DFT results

α-SnS; r²SCAN+rVV10 shifted to the HSE06 gap; refractive index at long wavelengths 3.49; electronic permittivity 12.2; refractive index at 589 nm 4.52; birefringence at long wavelengths 0.199; birefringence at 589 nm 0.847; onset of direct absorption at 1 per μm 1.56 eV [lab value: electronic permittivity = 14 (single crystal, along c, 300 K, oscillator fit to polarised far-infrared reflectivity); SnS (Pnma): refractive index = 3.6 (single crystal, doped, infrared reflectivity)]
cubic K6O(PO4)Cl (F-43m); r²SCAN; nearest neighbours (P–O) 1.55 Å; nearest neighbours (K–O) 2.51 Å; nearest neighbours (K–Cl) 3.71 Å
rhombohedral Sr4MgRe2O12 (R-3m); r²SCAN; electrons per atom (filled shells, Re 5d) 3.8; band centre from the valence band top (filled shells, Re 5d) -5.14 eV; electrons per atom (filled shells, O 2p) 5.0; band centre from the valence band top (filled shells, O 2p) -2.34 eV
V6MoCr (Cmmm); r²SCAN; resistivity times mean free path along worst axis 13.8 ×10⁻¹⁶ Ω m²
Hf2BBi (R-3m); r²SCAN; computed band gap with spin-orbit coupling 0.00 eV
tetragonal Y3ScRu4 (P4/mmm); r²SCAN; interband ε2 (3 eV) 9.4; interband ε2 (5 eV) 11
monoclinic La2ONCl (C2/m); r²SCAN; energy above hull 32 meV/atom; cohesive energy 6.04 eV/atom; density 5.18 g/cm³
Cd2Sn3O8 (C2/m); r²SCAN; nearest neighbours (Sn–O) 2.03 Å; nearest neighbours (Cd–O) 2.20 Å
orthorhombic CaCrO4·H2O (Pbca); r²SCAN; nearest neighbours (O–H) 0.98 Å; nearest neighbours (Cr–O) 1.62 Å; nearest neighbours (Ca–O) 2.35 Å
monoclinic Ba2LaCu5S6 (C2/m); r²SCAN; nearest neighbours (Cu–S) 2.18 Å; nearest neighbours (La–S) 2.84 Å; nearest neighbours (Ba–S) 3.21 Å
orthorhombic Sr(ClO3)2 (Fdd2); r²SCAN; mean electron effective mass 2.50 electron masses
orthorhombic C6H6N4Ni (Pbcn); r²SCAN+rVV10 shifted to the HSE06 gap; refractive index at 589 nm (along a) 1.78; refractive index at 589 nm (along b) 1.83; refractive index at 589 nm (along c) 1.76
orthorhombic CaLaPdZn (Amm2); r²SCAN; reflectance (450 nm) 49 %; reflectance (550 nm) 56 %; reflectance (633 nm) 58 %; reflectance (650 nm) 59 %
orthorhombic Zr2Ag (Cmcm); r²SCAN; mean Bader charge (Zr) 0.53 e; mean Bader charge (Ag) -1.06 e
triclinic KTiCl3 (P1); HSE; computed band gap 2.40 eV
monoclinic Na2Ag3Br8 (C2/m); HSE; sizes of the largest moments within atomic spheres (Ag) 0.28 μB; sizes of the largest moments within atomic spheres (Br) 0.24 μB